When β-AgAlO₂ is calculated with DD-RSH-CAM, the calculated Eg (DD-RSH-CAM) is 3.90 eV. Experiment gives it a band gap of 2.83 eV.

We ran r2SCAN+U on Gd2MoO6 (space group C2/c) and found that its OH* binding free energy ΔG_OH is 2.76 eV, its η_OER is 1.53 V, its reaction Gibbs energy ΔG of the OH-to-O step is 2.11 eV and its absolute deviation of ΔG_O − ΔG_OH from 1.6 eV is 0.51 eV.

We ran HSE06 on Lu₂W₃O₁₂ (space group Pbcn) and found that its formation enthalpy is -2.69 eV/atom.

When PtSnBi (space group P2/m) is calculated with r2SCAN, the incompressibility is 89 GPa.

We ran a hybrid's calculation of manganese's light (HSE06 ΔSCF on r2SCAN+U's structure, scaled to measurement) on Mg4ZnSe5 (space group Cmc21) (ion: Mn2+) and found that its Eem(Mn²⁺) is 2.218 eV.

When La₈TaV₇O₃₂ (space group P1) is calculated with HSE06, the formation enthalpy is -3.14 eV/atom.

When PtSi₆₄ (12-32) (space group R-3m) is calculated with r2SCAN, the surface energy per unit area is 1.44 J m⁻².

When the (110) surface of Nb2In (space group I4/mmm) is calculated with r2SCAN, the work function is 4.45 eV.

When Ag3Hg2In3Te8 (space group P-4) is calculated with r2SCAN, the optical dielectric constant calculated with r2SCAN is 11.33.

When K₆CdTe₄ (space group P6₃mc) is calculated with r2SCAN, the optical dielectric constant calculated with r2SCAN is 3.95.

We ran r2SCAN on Ga₇Al₂₄AsN₃₂ (010) (space group Cm) and found that its surface energy per unit area is 2.02 J m⁻².

We ran r2SCAN on Sc6Ni2Ge (space group Immm) and found that its modulus of elasticity in shear is 36 GPa and its modulus of elasticity is 95 GPa.

We ran r2SCAN+rVV10 on LiTi₃Te₆ (space group P-31m) and found that its incompressibility is 32 GPa.

We ran r2SCAN+D4 on Mo7SiS16 (space group Cm) and found that its mass density is 4.63 g/cm^3 and its E_hull (compound itself excluded from the hull) is 143 meV per atom.

When Rb3TcN3 (space group P21/c) is calculated with r2SCAN, the formation enthalpy is -0.34 eV/atom.

We ran r2SCAN on WCo7 (space group P-6m2) and found that its incompressibility is 231 GPa.